DFT results

When Pb incorporated on the Nb sublattice (Pb_Nb) in monoclinic YNbO4 (1 in 4) is calculated with r2SCAN, the cell parameter a is 7.272 Å, the b lattice parameter is 11.02 Å, the c lattice constant is 5.202 Å, the average distance from the impurity site to the 4 nearest atoms is 2.078 Å and the atomic volume change ΔΩ/Ω0 is 2.537 %.
When β-GaSe is calculated with r²SCAN+D3(BJ), the cell parameter a is 3.754 Å and the c lattice constant is 16.12 Å. Experiment gives GaSe (P63/mmc) a = 3.755, c = 15.94 Å (hexagonal).
When Hf4Pt16AlNi11 in Cm is calculated with r²SCAN+rVV10, the DOS within ~0.4 eV of EF is 0.699 states/eV per atom, the spin polarisation near the Fermi level is -40.29 % and the maximum site-projected spin moment is 0.986 μ_B.
We ran PBEsol on Ti5Tl3 in Cmmm and found that its magnetization M is 0.09 Bohr magnetons per atom.
We ran PBEsol on In3VO4 in Imm2 and found that its cell volume per atom is 17.9 Å3/atom.
We ran LDA (VWN) on Ru4IrNi2 in P3m1 and found that its DOS within ~0.4 eV of EF is 1.139 states/eV per atom.
We ran vdW-DF3-opt1 on In incorporated on the Si sublattice (In_Si) in Sc6SiS5 in C2/m (1 in 4) and found that its DOS within ~0.4 eV of EF is 0.460 states/eV per atom.
When Ti10Sn7 in P-31m is calculated with TM, the DOS within ~0.4 eV of EF is 0.877 states/eV per atom.
When Ta incorporated on the Ti sublattice (Ta_Ti) in ScTi2Fe3 in P4/mmm (1 in 8) is calculated with r2SCAN, the DOS within ~0.4 eV of EF is 0.500 states/eV per atom.
When Sr2PtLi in Cm is calculated with LDA, the DOS within ~0.4 eV of EF is 0.574 states/eV per atom.
We ran PBEsol on Bi incorporated on the Ge sublattice (Bi_Ge) in Sr2ZrGeO6 in Fm-3m (1 in 4) (remark: doubtful: the cell's symmetry or starting geometry may have kept it from a lower structure) and found that its total magnetization of the cell is 0.407 μ_B and its maximum site-projected spin moment is 0.078 μ_B.
When the neutral Al vacancy (V_Al) in Mo2Al in P-3m1 (27-atom cell) is calculated with LDA, the DOS within ~0.4 eV of EF is 0.540 states/eV per atom.
When an ultrathin sheet of GeSbTe3 in R-3 (2 layers) is calculated with PET-OMat-S+D3(BJ) (machine-learned potential), the cleavage energy Ecl is 0.37 J/m2.
We ran WC on a (11-20)-oriented CaYTeSe surface in R3m (8.4 Å film) and found that its DOS within ~0.2 eV of EF is 0.606 states/eV per atom.
We ran r2SCAN on the neutral S vacancy (V_S) in CsScS2 in R-3m (28-atom cell) (remark: doubtful: the moment doesn't fit the electron count, so bands are partly filled on this k-mesh) and found that its total magnetization of the cell is 1.555 μ_B and its maximum site-projected spin moment is 0.108 μ_B.
When a (10-10)-oriented Ti2Al surface in P63/mmc (7.8 Å film) is calculated with r2SCAN, the computed electronic band gap is 0.00 eV.
We ran PET-MAD-S 1.6 (machine-learned potential) on CsRbF4 in Cmmm and found that its ΔH_mix relative to CsF2 (I4/mmm) and RbF2 (I4/mmm) is 8.053 meV per atom.
We ran r2SCAN on a (100)-oriented HfZrMo surface in I4mm (6.7 Å film) and found that its DOS within ~0.2 eV of EF is 1.368 states/eV per atom.
We ran TASK on a (100)-oriented BaAuAgGe2 surface in I-4m2 (9.1 Å film) and found that its DOS within ~0.2 eV of EF is 0.351 states/eV per atom.
When CoPd2PtNi8B4 in Cm is calculated with HSE06 (remark: doubtful: it includes the strain energy of another functional's geometry), the ΔH_mix relative to PdPtNi4B2 (Amm2) and CoPdNi4B2 (Amm2) is -21.36 meV per atom.
When Ta incorporated on the vanadium sublattice (Ta_V) in ScVO4 in Cmcm (1 in 6) is calculated with GW (G0W0@PBEsol), the computed max. energy gap near EF is 5.514 eV and the computed HOMO-LUMO energy gap ΔEHL is 5.514 eV. Experiment gives undoped ScVO4 (I41/amd) an optical gap of 3.49 eV (77 K, lowest band of the luminescence excitation spectrum).
We ran r2SCAN on the (11-20) surface of CoPdNi2 in P-6m2 (7.7 Å film) (remark: doubtful: it includes the strain energy of another functional's geometry) and found that its E_surf is 1.95 J/m2.
When a neutral Zr vacancy in ZrPd3Ge3Si in Pm (32-atom cell, from the pure elements) is calculated with PET-MAD-S 1.6 (machine-learned potential) (remark: doubtful: it relaxed to a cell whose proportions differ from the given one's by over 8%), the formation enthalpy is 2.21 eV.
We ran vdW-DF2 on kesterite Cu2ZnGeS4 and found that its computed max. energy gap near EF is 0.847 eV and its computed HOMO-LUMO energy gap ΔEHL is 0.847 eV. Experiment gives it a band gap of 2.11 eV (10 K, optical transmission).
When MgHfNi2Bi2 in I-42d is calculated with optB88-vdW (remark: doubtful: it includes the strain energy of another functional's geometry), the E_f is -0.25 eV per atom.
When a (110)-oriented VRh3Ga2 surface in P4/mmm (6.0 Å film) is calculated with r²SCAN+SOC (remark: doubtful: it includes the strain energy of another functional's geometry), the E_surf is 1.89 J/m2.
We ran rVV10 on a sheet of ZrTeHI in R3m (2 layers) and found that its cleavage energy Ecl is 0.48 J/m2.
When the neutral Na vacancy (V_Na) in Na2HgBr4 in Cmmm (28-atom cell, from the pure elements) is calculated with HSE06 (remark: doubtful: it includes the strain energy of another functional's geometry), the formation enthalpy is 4.65 eV.
We ran PBEsol on the neutral Ga vacancy (V_Ga) in LaGaSe2 in C2 (32-atom cell, from the pure elements) and found that its formation enthalpy is 0.70 eV.
We ran r2SCAN on the neutral Ga vacancy (V_Ga) in Zr3Ru4Ga in P4/mmm (32-atom cell, from the pure elements) and found that its formation enthalpy is 3.36 eV.
We ran PBEsol on a neutral P vacancy (site 1 of 2) in In3PAsSb in P-4m2 (24-atom cell) (remark: doubtful) and found that its total magnetization of the cell is 0.415 μ_B and its maximum site-projected spin moment is 0.029 μ_B.
We ran r2SCAN on SnSi8C in Cm and found that its E_f is 0.20 eV per atom.